Simulation summary

formula, space group, case, method, remark, result, experimental value
RuCu₃Zn₄, "P4/mmm, #123", "neutral ruthenium-on-copper antisite defect (Ru(Cu)) (site 3 of 3), vs. pure elements, 32 atoms/cell", HSE06 hybrid DFT, doubtful: it includes the strain energy of another functional's geometry, energy of formation 0.61 eV, -
Pd₂In, "C2/m, #12", "neutral palladium monovacancy (V(Pd)) (next to 6 In and 6 Pd), 36-atom supercell", HSE06 hybrid DFT, -, average DOS within approximately ±0.4 eV of the Fermi level 0.267 states/eV per atom, -
Ta2NbW6Al3, Immm, -, HISS, doubtful: it relaxed to a cell whose proportions differ from the given one's by over 8%, average DOS within approximately ±0.4 eV of the Fermi level 0.440 states/eV per atom; mixing energy relative to TaW₂Al and NbW₂Al in the Fm-3m structure 2.512 meV per atom, -
BaIrSO, "P2₁/m, #11", -, r2SCAN meta-GGA, -, ΔH_f -1.47 eV per atom, -
Ta5Sn, Cmmm, "(010) surface, 20.5 Å film", r2SCAN+SOC, -, work function φ 4.98 eV, -
CoPtNiSi₆, "P3m1, #156", -, DFT-LDA, -, average DOS within approximately ±0.4 eV of the Fermi level 0.203 states/eV per atom, -
Sr₂PtNiO₆ (11-20), "R-3, #148", thickness t = 8.3 Å, HSEsol, doubtful, computed band gap 0.43 eV, -
Nb5C4N, R-3m, "Se substituting for N, 1 in 4", r2SCAN+D3(BJ), -, average DOS within approximately ±0.4 eV of the Fermi level 0.357 states/eV per atom, -
TiCuAl₅, "R3m, #160", "tin-on-aluminum substitution (Sn(Al)) (site 4 of 5), 1-in-20 replacement", r2SCAN meta-GGA, -, average DOS within approximately ±0.4 eV of the Fermi level 0.558 states/eV per atom, -
YCuSi, "P6₃/mmc, #194", "germanium-on-silicon substitution (Ge(Si)), 1-in-8 replacement", optPBE-vdW, doubtful: it includes the strain energy of another functional's geometry, substitutional energy -0.09 eV, -
Sr2Sb2O2S3, C2/m, "neutral O vacancy, 27-atom cell", r2SCAN+rVV10, -, computed largest energy gap near the Fermi level 1.103 eV; computed HOMO-LUMO gap 1.103 eV, "undoped Sr2Sb2O2S3 (P21/c): band gap = 2.44 eV (powder, diffuse reflectance)"
CoRhPtAl4, C2/m, -, r2SCAN meta-GGA, -, volume per atom 14.1 Å3/atom, -
MgAg2Cu, -, "(110) film, about 11 Å thick, with Cd for the outermost Ag", HSE06 hybrid DFT, -, computed band gap 0.00 eV, -
MnPdP, P31m, "neutral P-on-Mn antisite, 27-atom cell", SCAN, -, average DOS within approximately ±0.4 eV of the Fermi level 0.524 states/eV per atom; spin polarization near E_F -15.14 %; net spin magnetisation per cell 21.68 Bohr magnetons; maximum local spin moment 3.248 Bohr magnetons, -
HfNiSi₃ (100), "Cmmm, #65", thickness t = 7.7 Å, HISS, doubtful: it includes the strain energy of another functional's geometry, surface formation energy 1.56 J/m², -
Fe₂Ga₃ (0001), "P-3m1, #164", thickness t = 19.5 Å, optB86b-vdW, doubtful: it includes the strain energy of another functional's geometry, surface formation energy 1.84 J/m², -
V₄Ru₄Ni₅, "I4/m, #87", -, r2SCAN meta-GGA, -, average DOS within approximately ±0.4 eV of the Fermi level 0.894 states/eV per atom, -
MgV₂HfO₆, "R3, #146", "zirconium-on-hafnium substitution (Zr(Hf)), 1-in-4 replacement", r2SCAN+D3(BJ), -, net spin magnetisation per cell 16 Bohr magnetons; maximum local spin moment 1.658 Bohr magnetons, -
RuZnO4, P2/c, "(001) surface, 10.0 Å film", r2SCAN meta-GGA, -, average DOS within approximately ±0.2 eV of the Fermi level 0.504 states/eV per atom, -
Nb2Cr3Si, P63/mmc, -, r2SCAN meta-GGA, -, unit cell dimension a 4.831 Å; lattice constant c 8.124 Å, -
Sr2YSbO6, P21/c, "(010) surface, 8.8 Å film", HISS+SOC, -, computed minimum direct band gap 4.603 eV, -
HfFePtAl, "F-43m, #216", -, r2SCAN meta-GGA, -, average DOS within approximately ±0.4 eV of the Fermi level 0.534 states/eV per atom; spin polarization near E_F 9.76 %; maximum local spin moment 1.381 Bohr magnetons, -
ZnAs₂ (001), "P4₃2₁2, #96", thickness t = 19.3 Å, HSE06 hybrid DFT, -, ionization energy 5.07 eV, -
BaMg₂As₂ (100), "I4/mmm, #139", thickness t = 12.9 Å, HISS+SOC, -, EA 3.20 eV, -
Sr₃V₂O₈, "R-3m, #166", "cerium-on-vanadium substitution (Ce(V)), 1-in-4 replacement", GGA-PBEsol, -, substitutional energy 3.26 eV, -
AgCu₂, -, "slab cut parallel to the (11-20) plane, ~8 Å thick ({211} of the parent cubic lattice)", HSE06 hybrid DFT, -, work function φ 4.25 eV, -
Sr₂AgGa (110), "P4/mmm, #123", thickness t = 8.1 Å, HSE06 hybrid DFT, -, work function φ 2.92 eV, -
ordered In₀.₂Al₀.₈P₀.₆Sb₀.₄, "Cm, #8", "arsenic-on-phosphorus substitution (As(P)) (site 3 of 3), 1-in-9 replacement", MACE-MPA-0 (machine-learned potential), -, substitutional energy 0.20 eV, -
YInI₆, -, "neutral yttrium-on-indium antisite defect (Y(In)) in a sheet, 32-atom supercell", r2SCAN meta-GGA, -, ionization energy 6.83 eV, -
η-Nb₃Cr₃C, -, "molybdenum-on-niobium substitution (Mo(Nb)), 1-in-12 replacement", r2SCAN meta-GGA, -, average DOS within approximately ±0.4 eV of the Fermi level 0.766 states/eV per atom, -
Y2Ni2Te, P-6m2, "neutral Ni interstitial, 35-atom cell", r2SCAN+rVV10, -, average DOS within approximately ±0.4 eV of the Fermi level 0.798 states/eV per atom, -
ordered Mg₀.₅Cd₀.₅Te, "C2/m, #12", "neutral cadmium-on-tellurium antisite defect (Cd(Te)) (next to 2 Cd and 4 Mg), vs. pure elements, 48 atoms/cell", r2SCAN+SOC, doubtful: it includes the strain energy of another functional's geometry, energy of formation 1.67 eV, -